Calculated properties

With GGA-PBEsol, we obtain for WFe7 (Im-3m, #229) a calculated band gap of 0.00 eV.

Measurements on unstrained RuAs2 (Pnnm) find a volume of 16.61 Å³/atom (diffraction). Calculations on marcasite-type ruthenium diarsenide (+1.5% uniaxial strain along [010]) with RPBE yield a volume of 17.6 Å³ per atom.

Calculations on InAuMg2 (Pmm2, #25) (-1% biaxial strain in the (010) plane) with GGA-PBE yield a longest distance from In to its first shell of neighbours of 3.427 Å and a strain normal to the (010) plane of 0.731 %.

With GGA-PBEsol, we obtain for Cu3Au-type PtNi3 a bulk modulus of 236 GPa.

With GGA-PBE, we obtain for MoSi2C3 (Imm2, #44) (-1.5% uniaxial strain along [100]) a density of states within about 0.2 eV of the Fermi level of 0.406 states/eV per atom, an energy relative to the unstrained cell of 2.660 meV/atom and a uniaxial stress, positive in tension of -4.867 GPa.

Calculations on Sn2CaBaO6 (P4/mmm, #123) with GGA-PBEsol yield a volume of 13.6 Å³ per atom.

With GGA-PBE, we obtain for VWO4 (Cmmm, #65) (spins alternating (110) planes) a density of 7.660 g/cm³ and a mean distance to the nearest neighbour of 1.967 Å.

With rVV10, we obtain for TaSi3C2Ge2 (P3m1) an energy of formation of 0.22 eV per atom.

With GGA-PBEsol, we obtain for PtTiCa2O6 (C2/m, #12) (-1% biaxial strain in the (010) plane) a hole mass (harmonic mean over directions) of 2.707 m_e, an energy relative to the unstrained cell of 3.093 meV/atom and a mean in-plane stress, positive in tension of -4.121 GPa.

With GGA-PBE, we obtain for NiMn2Fe (P4/mmm, #123) (remark: not the ground state; doubtful) a density of states within about 0.2 eV of the Fermi level of 1.336 states/eV per atom, a mean Fermi velocity of 2.741 10⁵ m/s, a spin polarisation near the Fermi level of 38.90 % and a largest spin moment on one atom of 1.697 μB.

With PBE+U, we obtain for VNiCdO4 (Cmcm, #63) a lattice constant a of 6.006 Å, a lattice constant b of 9.202 Å and a lattice constant c of 6.674 Å.

Calculations on a sheet of MgCdCl4 (+3.2% biaxial strain in its plane) with PBE+D3(BJ) yield an energy relative to the unstrained cell of 10.18 meV/atom and a mean in-plane stress, positive in tension of 1.284 N/m.

Calculations on Sn3Ge (C2/m, #12) with LDA yield a volume of 24.1 Å³ per atom.

Calculations on Mo2NbCN2 (P3m1, #156) with GGA-PBE yield a density of 8.527 g/cm³, a mean distance to the nearest neighbour of 2.185 Å, a lattice constant a of 2.923 Å, a lattice constant c of 8.550 Å and a mean distance from the Mo site to its 6 nearest neighbours of 2.182 Å.

With PET-OMat-S (machine-learned potential), we obtain for Zn3InPAs2 (P-6m2) an energy of formation of -0.08 eV per atom.

Calculations on tungsten triselenide (WSe3) (P6/mmm, #191) with PW91 (remark: doubtful: it includes the strain energy of another functional's geometry) yield an energy of formation of 0.14 eV per atom.

Calculations on O3-lithium cobalt dioxide (+3% biaxial strain in the (0001) plane) with GGA-PBE yield a strain normal to the (0001) plane of -1.742 %.

As measured, unstrained Gd2O3 (Ia-3) has a highest zone-centre phonon of 569 cm⁻¹ (powder, Raman). Calculations on gadolinium sesquioxide (Gd2O3) (P-3m1, #164) (on the lattice of Y2O3) with MACE-MPA-0 (machine-learned potential) (remark: without LO-TO splitting) yield a top optical phonon of 477 cm⁻¹.

With rigid-ion Morse (force field), we obtain for SiGeO4 (Cmmm, #65) (-0.75% biaxial strain in the (001) plane) a volume of 8.8 Å³ per atom.

Calculations on AlCo6Ir2Ta3 (Cm, #8) (at 12 GPa) with GGA-PBE yield a density of states within about 0.4 eV of the Fermi level of 1.052 states/eV per atom.

Calculations on Cr2NaK3O8 (P-3m1, #164) (+2% biaxial strain in the (10-10) plane) with GGA-PBEsol (remark: doubtful) yield a hole mass (harmonic mean over directions) of 3.415 m_e.

With GGA-PBEsol, we obtain for ZrEuO2S (P4/mmm, #123) a volume of 17.2 Å³ per atom.

Calculations on TaBiPb2O6 (Fm-3m, #225) with GGA-PBE yield a volume of 15.9 Å³ per atom.

With PET-OMat-S (machine-learned potential), we obtain for AuGaSn (I4mm) a volume of 21.4 Å³ per atom.